Calculated properties

At the r2SCAN+rVV10 level, the (10-10) surface of Cd2TeSe [P3m1] (ending in CdTe over CdSe and, on the other side, ending in CdSe over CdTe) shows a mean surface energy of 0.34 J/m² and a mean tensile surface stress averaged over directions of 0.2 N/m.
At the r2SCAN with HSE06 band edges level, interstitial Se in chalcopyrite AgAlSe2 [I-42d] (in the growth that favours it most) (remark: further charges may be stable) shows a formation energy with Fermi level in mid gap of 1.76 eV.
According to HSE06, Sc vacancy in LiScO2 [I41/amd] (remark: further charges may be stable) has a transition level above valence band (+1/-3) of 1.39 eV and a transition level below conduction band (+1/-3) of 4.37 eV.
According to r2SCAN, the Zr4SbAsP2(0001) surface [P-6m2] (outermost layer Zr, subsurface P, Zr and As and, on the other side, outermost layer Sb, subsurface Zr) has a mean surface energy of 2.02 J/m² and a mean tensile surface stress averaged over directions of 3.9 N/m.
At the r2SCAN level, the (001) surface of NiGa5 [I4/mcm] (ending in Ga over 2 Ga and, on the other side, ending in 2 Ga over Ni) shows a mean surface energy of 0.90 J/m² and a mean tensile surface stress averaged over directions of 1.5 N/m.
According to HSE06, the (101) surface of RbMnF4·H2O [C2/c] (ending in H (out of FH) over Rb, F (out of FH) and O, from the bulk band edges) has an electron affinity of 2.6 eV.
According to r2SCAN+rVV10 with HSE06 band edges, an arsenic-on-aluminum antisite defect (AsAl) in ordered In0.75Al0.25As [P-43m] has a zero phonon line (electron capture at charge +2) of 0.69 eV, a relaxation energy (electron capture at charge +2) of 0.18 eV, a mean phonon energy (electron capture at charge +2) of 22 meV, a lower bound on the Huang Rhys factor (electron capture at charge +2) of 8.0, a classical barrier to nonradiative capture (electron capture at charge +2) of 0.37 eV and an emission peak if radiative (electron capture at charge +2) of 0.51 eV.
According to r2SCAN+rVV10 with HSE06 band edges, a nitrogen-on-boron antisite defect (NB) in h-BN (remark: further charges may be stable; The perfect crystal gains by a distortion that a defect or a carrier set off in another calculation, so it is probably unstable at 0 K, and these numbers are for the undistorted form) has an emission width at 300 K (electron capture at charge +1) of 0.69 eV.
According to r2SCAN+rVV10 with HSE06 band edges, an indium substitutional on tungsten (InW) in tungstenite (WS2) [P6_3/mmc] (remark: further charges may be stable) has a unpaired electrons (charge 0) of 1.
At the r2SCAN level, the (100) surface of YTiSi [P4/nmm] (ending in YTiSi over YTiSi) shows a tensile surface stress averaged over directions of 1.4 N/m.
At the HSE06 level, the Rb2PtS2(011) surface [Immm] (outermost layer Rb, subsurface S, from the bulk band edges) shows an electron affinity of 0.9 eV.
At the r2SCAN+rVV10 level, C12H2AgBr2N4 [P-1] shows a volume of 13 Å³/atom. In the lab, it shows a volume of 13.69 Å³/atom (110 K, diffraction).
According to r2SCAN, a neutral iron vacancy (VFe) in Fe2Pd7 [Fmmm] (Fe-rich limit) has a unrelaxed formation energy of 1.66 eV and a change of net moment of -3.9 μB.
According to r2SCAN+U, the K2NiO2(110) surface [I4/mmm] (outermost layer K2NiO2, subsurface K2NiO2) has an outer atoms move out from slab middle (K) of -0.02 Å, an outer atoms move out from slab middle (Ni) of 0.00 Å and an outer atoms move out from slab middle (O) of -0.06 Å.
At the r2SCAN level, tin dissolved at low concentration in NbPd2 [Immm] (remark: it replaces Pd; with a chemical potential of -0.63 eV for the replaced atom) shows a heat of solution from its element of -0.30 eV.
According to r2SCAN with HSE06 band edges, Bi on Ga's site in Bi3Ga5O12 [Ia-3d] (site 16a at 0 0 0) (remark: further charges may be stable) has a zero phonon line (electron capture at charge +2) of 2.82 eV, a relaxation energy (electron capture at charge +2) of 1.20 eV, a mean phonon energy (electron capture at charge +2) of 75 meV, a lower bound on the Huang Rhys factor (electron capture at charge +2) of 15.9, a classical barrier to nonradiative capture (electron capture at charge +2) of 0.55 eV and an emission peak if radiative (electron capture at charge +2) of 1.62 eV.